EuMn<sub>6</sub>Sn<sub>6</sub> in P6/mmm by PBE+U => E<sub>f</sub> -0.1 eV/atom
MgZnO<sub>2</sub> in P3m1, -3% biaxial strain in the (10-10) plane by r2SCAN => lattice constant c 14.21 Å, mass per unit volume 5.528 g cm⁻³, mean nearest-neighbor separation 2.062 Å, minimum first-shell distance around Zn 2.079 Å, longest center-to-vertex distance in the Zn coordination polyhedron 2.173 Å, lattice strain Δd/d<sub>0</sub> of the (10-10) planes 2.161 %
Pb<sub>2</sub>FeTaO<sub>6</sub> in P4/mmm, +3.6% shear strain between [110] and [001] by PBE+U (remark: not the ground state) => largest single-site spin moment (m<sub>max</sub>) 4.179 Bohr magnetons [lab value: unstrained Pb2FeTaO6 (alloy, R3m): ordered moment 3.08 μB (for Fe, 10 K, neutron powder diffraction)]
BaHgF<sub>4</sub> in R-3m by PET-MAD-S 1.6 (machine-learned potential) (remark: without LO-TO splitting) => maximum zone-center phonon frequency (no LO-TO splitting) 313 cm^-1
HfTa2NbN4 in P-6m2, +3.6% biaxial strain in the (0001) plane by WC => average DOS within approximately ±0.2 eV of the Fermi level 0.307 states/eV per atom
InGa2P3 in P3m1 by PET-OMAD-S+D3(BJ) (machine-learned potential) => lowest optical phonon frequency at Γ (imaginary shown as negative) 48.48 cm^-1
B2 FeAl, +1.2% biaxial strain in the (001) plane by LDA => average DOS within approximately ±0.2 eV of the Fermi level 1.034 states/eV per atom, Fermi velocity averaged over the Fermi surface 3.245 10⁵ m/s, degree of spin polarisation around E<sub>F</sub> -73.95 %, largest single-site spin moment (m<sub>max</sub>) 0.756 Bohr magnetons, ΔE vs. the undeformed cell 3.194 meV per atom, mean biaxial stress (tension positive) 3.414 GPa [lab value: unstrained FeAl (Pm-3m): ordered moment 0 μB (for Fe)]
SnCoZr<sub>2</sub>Ge<sub>3</sub> in Cmcm by PBE => magnetization M 0.0 μB per atom
GeGa<sub>2</sub>Te<sub>4</sub> in I-4m2 by PET-OMAD-S (machine-learned potential) => E<sub>f</sub> -0.1 eV/atom
LuAlHfO<sub>5</sub> in Amm2, at 6 GPa by optB88-vdW => volume 13 A^3/atom
Ca<sub>2</sub>N in R-3m by r2SCAN+D3(BJ) => mass per unit volume 2.212 g cm⁻³, mean nearest-neighbor separation 2.417 Å, a 3.583 Å, lattice constant c 19.07 Å, mean distance d<sub>avg</sub> of the 3 nearest atoms from the Ca site 2.417 Å [lab value: a = 3.638 Å (anti-CdCl2 type)]
B20 CoSi in P213, +0.5% biaxial strain in the (001) plane by PBE => calculated band gap 0.0 eV
Mg2GeSiO6 in R3, R3 order with 25% unlike pairs by PBE => a 4.901 Å, lattice constant c 13.77 Å, mass per unit volume 4.266 g cm⁻³, mean nearest-neighbor separation 1.867 Å
AlB3N2Sb2 in Cm by PBEsol => average DOS within approximately ±0.2 eV of the Fermi level 0.219 states/eV per atom
Ni3Au in Cmmm, on the lattice of Ni3Cu by LDA => magnetization M 0.3 μB per atom [lab value: unstrained Ni0.75Au0.25 (alloy, Fm-3m): saturation moment per atom 0.32 μB (quenched solid solution, from saturation magnetisation extrapolated to 0 K)]
VSnPtSe6 in P3m1 by rev-vdW-DF2 => volume 23 A^3/atom
Pb3SnSe4 in Cmmm by PET-OMat-S (machine-learned potential) => volume 29 A^3/atom
Mo<sub>3</sub>Pd in Pm-3m, on the lattice of Mo3Ni by PBE => average DOS within approximately ±0.2 eV of the Fermi level 0.759 states/eV per atom
ScGa2AlN4 in P-42m, +1% biaxial strain in the (001) plane, other dimensions held by PBEsol => calculated band gap 2.4 eV
MgTi<sub>2</sub>O<sub>4</sub> in Fd-3m, at 2.5 GPa by SCAN => average DOS within approximately ±0.4 eV of the Fermi level 0.567 states/eV per atom
CdNiCl4 in C2/m, -2.4% uniaxial strain along [010] by LDA => magnetization M 0.3 μB per atom
Cr<sub>2</sub>MnSb<sub>3</sub> in P-3m1 by SevenNet-0 (machine-learned potential) => bulk modulus K 76 GPa
MgMn<sub>2</sub>Se<sub>4</sub> in Fd-3m by LDA => E<sub>f</sub> -0.5 eV/atom
LiAlS2 in R3m, on the lattice of LiAlSe2 by r2SCANh => calculated lowest direct band-gap energy E<sub>dir</sub> 2.383 eV